Calculated properties

* CsKPbF6 (P312, No. 149): HSE06 calculated direct gap Eg^dir 5.87 eV, calculated Eg^SOC 5.82 eV, calculated min. direct gap (incl. SOC) 5.84 eV
* La2OS2 (P21/c, No. 14): HSE06 calculated direct gap Eg^dir 3.42 eV, calculated Eg^SOC 3.33 eV
* Ca2SnO4 (Imma, No. 74): GW (G0W0 from r2SCAN) calculated direct gap Eg^dir 4.87 eV, Z_VBM 0.77, quasiparticle residue at the bottom of the conduction band 0.84, calculated Eg^SOC 4.41 eV, calculated min. direct gap (incl. SOC) 4.86 eV; vs experiment: Ca2SnO4 (Pbam): band gap = 5.05 eV
* LiCuCl4 (P21/c): HSE06 calculated direct gap Eg^dir 1.66 eV, calculated Eg^SOC 1.55 eV
* Ba3Gd2O5Br2 (I4/mmm, No. 139): HSE06 calculated direct gap Eg^dir 4.87 eV
* Ba2MnUO6 (Fm-3m): HSE06 calculated direct gap Eg^dir 2.31 eV, calculated Eg^SOC 2.22 eV
* KNdCdCl6 (P-31c, No. 163): HSE06 (remark: 4f levels left out) calculated direct gap Eg^dir 5.74 eV
* scheelite-type LuVO4 (I41/a, No. 88): HSE06 calculated direct gap Eg^dir 4.18 eV, calculated Eg^SOC 4.17 eV; vs experiment: LuVO4 (I41/amd): band gap = 3.79 eV (normal-incidence reflectance maximum), band gap = 3.87 eV (luminescence excitation spectra)
* Na3Sr2NpO6 (C2/m, No. 12): r2SCAN calculated direct gap Eg^dir 1.20 eV, calculated Eg^SOC 1.00 eV
* Rb2KZnCl5 (I4/mcm, No. 140): r2SCAN+rVV10 calculated direct gap Eg^dir 4.97 eV
* CsRbCd2Sb2 (P-3m1): HSE06 calculated direct gap Eg^dir 0.75 eV, calculated Eg^SOC 0.53 eV, calculated min. direct gap (incl. SOC) 0.53 eV
* PaO2Cl (Cmcm, No. 63): HSE06 calculated direct gap Eg^dir 4.41 eV, calculated Eg^SOC 3.91 eV, calculated min. direct gap (incl. SOC) 4.09 eV